{"compound": "titanium tantalum niobium carbide Ti₃TaNb₃C₇", "space_group": "R3m, #160", "method": "r2SCAN", "lattice constant a [Å]": 3.126, "lattice constant c [Å]": 53.48}
{"compound": "ZrCuSiAs-type LaZnAsO", "method": "HSE06", "lattice constant a [Å]": 4.095, "lattice constant c [Å]": 9.127, "experiment": "a = 4.096, c = 9.07 Å (single crystal, single-crystal X-ray diffraction)"}
{"compound": "scandium silicide Sc₅Si₆", "space_group": "P2/m, #10", "system": "zirconium on the scandium site (Zr_Sc) (site 2 of 3), 1 of 20 replaced", "method": "r2SCAN", "lattice constant a [Å]": 3.704, "lattice constant b [Å]": 3.937, "lattice constant c [Å]": 13.51, "mean distance from the doped site to its 7 nearest neighbours [Å]": 2.764, "change in volume per atom [%]": -0.121}
{"compound": "intermetallic TiTaNbRu₃", "space_group": "P4mm, #99", "system": "manganese on the tantalum site (Mn_Ta), 1 of 4 replaced", "method": "r2SCAN", "lattice constant a [Å]": 3.091, "lattice constant c [Å]": 9.507, "mean distance from the doped site to its 8 nearest neighbours [Å]": 2.697, "change in volume per atom [%]": -1.399}
{"compound": "rubidium potassium palladium fluoride Rb₂KPdF₆", "space_group": "I4/m, #87", "method": "r2SCAN", "lattice constant a [Å]": 6.162, "lattice constant c [Å]": 9.437}
{"compound": "MgCu₂SiSe₃Te", "space_group": "Cm, #8", "system": "gallium on the silicon site (Ga_Si), 1 of 4 replaced", "method": "r2SCAN", "lattice constant a [Å]": 8.235, "lattice constant b [Å]": 8.150, "lattice constant c [Å]": 6.899, "mean distance from the doped site to its 4 nearest neighbours [Å]": 2.461, "change in volume per atom [%]": 0.707}
{"compound": "Zn₅S₂SeTe₂", "space_group": "Cm, #8", "system": "chlorine on the sulfur site (Cl_S) (site 1 of 2), 1 of 6 replaced", "method": "r2SCAN", "lattice constant a [Å]": 13.52, "lattice constant b [Å]": 4.133, "lattice constant c [Å]": 9.962, "mean distance from the doped site to its 4 nearest neighbours [Å]": 2.625, "change in volume per atom [%]": 2.425}
{"compound": "rubidium potassium scandium sulfide RbKSc₂S₄", "space_group": "P-6m2, #187", "method": "r2SCAN", "lattice constant a [Å]": 3.834, "lattice constant c [Å]": 14.86}
{"compound": "intermetallic Y₃Au₅", "space_group": "P-62m, #189", "method": "PBEsol", "lattice constant a [Å]": 7.280, "lattice constant c [Å]": 3.736, "density [g/cm³]": 12.12, "mean distance to the nearest neighbour [Å]": 2.900, "mean distance from Y to its 8 nearest neighbours [Å]": 2.998}
{"compound": "molybdenum oxide MoO₂", "space_group": "Fm-3m, #225", "system": "phosphorus on the oxygen site (P_O), 1 of 32 replaced", "method": "r2SCAN", "lattice constant a [Å]": 4.968, "mean distance from the doped site to its 4 nearest neighbours [Å]": 2.289, "change in volume per atom [%]": 2.722}
{"compound": "chalcopyrite AgAlTe₂", "system": "lutetium on the silver site (Lu_Ag), 1 of 10 replaced", "method": "PBEsol", "lattice constant a [Å]": 6.324, "lattice constant c [Å]": 12.19, "mean distance from the doped site to its 4 nearest neighbours [Å]": 2.876, "change in volume per atom [%]": 2.028}
{"compound": "Sc₄Te₄Se", "space_group": "C2/m, #12", "method": "r2SCAN", "lattice constant a [Å]": 13.55, "lattice constant b [Å]": 4.057, "lattice constant c [Å]": 10.02}
{"compound": "potassium lithium sulfide KLiS", "space_group": "P4/nmm, #129", "method": "HSE06", "lattice constant a [Å]": 4.307, "lattice constant c [Å]": 6.968, "density [g/cm³]": 2.007, "mean distance to the nearest neighbour [Å]": 2.743, "shortest distance between two atoms [Å]": 2.517, "experiment": "a = 4.318, c = 6.962 Å (X-ray diffraction)"}
{"compound": "CdZn₅S₄Te₂", "space_group": "P3m1, #156", "system": "arsenic on the sulfur site (As_S) (site 4 of 4), 1 of 16 replaced", "method": "r2SCAN", "lattice constant a [Å]": 4.032, "lattice constant c [Å]": 20.06, "mean distance from the doped site to its 4 nearest neighbours [Å]": 2.489, "change in volume per atom [%]": 0.412}
{"compound": "Hf₃Zr₂CN₄", "space_group": "I4/mmm, #139", "system": "bismuth on the zirconium site (Bi_Zr), 1 of 10 replaced", "method": "r2SCAN", "lattice constant a [Å]": 3.249, "lattice constant c [Å]": 23.00, "mean distance from the doped site to its 6 nearest neighbours [Å]": 2.413, "change in volume per atom [%]": 1.482}
{"compound": "Pb₄SSe₂Te", "space_group": "P-1, #2", "method": "r2SCAN", "lattice constant a [Å]": 4.396, "lattice constant b [Å]": 7.595, "lattice constant c [Å]": 7.621}